DFT results

When Ta₃S₂ (I4/mmm, no. 139) is calculated with r2SCAN+rVV10+SOC, the volume is 17.4 Å³/atom. Experimentally, Ta3S2 (Aem2) has a volume of 18.05 Å³/atom (diffraction).

We ran r2SCAN+rVV10 on Ti₃S₅Se (Cm, no. 8) (remark: without LO-TO splitting) and found that its highest zone-center phonon frequency is 373 cm-1.

We ran HISS on Nb (Fddd, no. 70) (at 9 gigapascals) (remark: without LO-TO splitting) and found that its highest zone-center phonon frequency is 250 cm-1.

When La3CoSn (Pm-3m) (+1.6% biaxial strain in the (111) plane) is calculated with SevenNet-l3i5 (machine-learned potential), the volume is 31.4 Å³/atom.

When Rb2K3AgO2Te (Pmm2) is calculated with SevenNet-0 (machine-learned potential), the volume is 32.4 Å³/atom.

When Nb₂Cr (I4/mcm, no. 140) is calculated with DFT (r2SCAN), the volume is 16.4 Å³/atom.

When W₂GaC (P6₃/mmc, no. 194) is calculated with DFT (r2SCAN), the volume is 13.2 Å³/atom.

When Cs₃Ag₂Cl₂Br₃ (I4/mmm, no. 139) ([110] axis strained uniaxially by -2%) is calculated with AM05, the calculated band gap is 2.13 eV.

We ran WC on Fe3N (P6322) and found that its density of states within about 0.2 eV of the Fermi level is 0.806 states/eV per atom, its spin polarisation near the Fermi level is -44.09 % and its largest spin moment on one atom is 2.034 μB. Experimentally, it has an ordered moment of 2.2 μB (powder, for Fe, 4.2 K, time-of-flight neutron diffraction).

We ran DFT (LDA) on GaSCl (P2₁/m, no. 11) (at the lattice parameters of AlSCl) (remark: without LO-TO splitting) and found that its highest zone-center phonon frequency is 434 cm-1.

When BeCd₂O₃ (Imm2, no. 44) (under biaxial strain of -1.6% in the (001) plane) is calculated with hybrid DFT (HSE06), the calculated band gap is 1.95 eV.

When Sr₂MnO₃ (Immm, no. 71) is calculated with hybrid DFT (HSE06), the volume is 14.7 Å³/atom.

When Nb₂Al (I4/mmm, no. 139) is calculated with DFT (LDA), the density of states within about 0.2 eV of the Fermi level is 1.023 states/eV per atom and the mean Fermi velocity is 2.987 10⁵ m/s.

When BeCdSn₂P₄ (I4̄, no. 82) is calculated with r2SCAN+D3(BJ) (remark: doubtful), the mean electron effective mass is 0.26 m_e.

We ran DFT (LDA) on rhombohedral BaTiO₃ (R3m, no. 160) (under biaxial strain of +1.6% in the (112̄0) plane, other dimensions fixed) and found that its energy relative to the unstrained cell is 6.169 meV/atom and its mean in-plane stress, positive in tension is 4.982 GPa.

We ran hybrid DFT (HSE06) on Ti4IrAg (P4/mmm) (at 4 GPa) and found that its calculated band gap is 0.00 eV.

When Ba₃Al₃Ge₂SbO₁₄ (P321, no. 150) is calculated with SevenNet-l3i5+D3(BJ) (machine-learned potential), the lowest optical phonon at the zone centre (negative if imaginary) is 87.35 cm⁻¹.

When HgPbS₂ (P4̄m2, no. 115) (at 1 gigapascals) is calculated with DFT-PBEsol, the volume is 29.2 Å³/atom.

When SrRhP (P-6m2) is calculated with DFT-PBEsol, the formation energy is -0.93 eV/atom.

When Co₂InGe₂ (P3̄m1, no. 164) is calculated with vdW-DF-cx, the formation energy is -0.10 eV/atom.

We ran PBEsol+DMFT on Zr₃IrRh₂Zn₃ (P6̄2m, no. 189) and found that its calculated band gap is 0.00 eV.

We ran hybrid DFT (HSE06) on PTaO₄ (Cm, no. 8) and found that its calculated band gap is 2.86 eV.

We ran rSCAN on ZrF4 (Fdd2) and found that its calculated smallest direct gap is 6.878 eV.

When Sr₂MnO₂Cl₂ (I4/mmm, no. 139) ([001] axis strained uniaxially by +0.8%) is calculated with PBEsol+DMFT, the calculated band gap is 2.56 eV.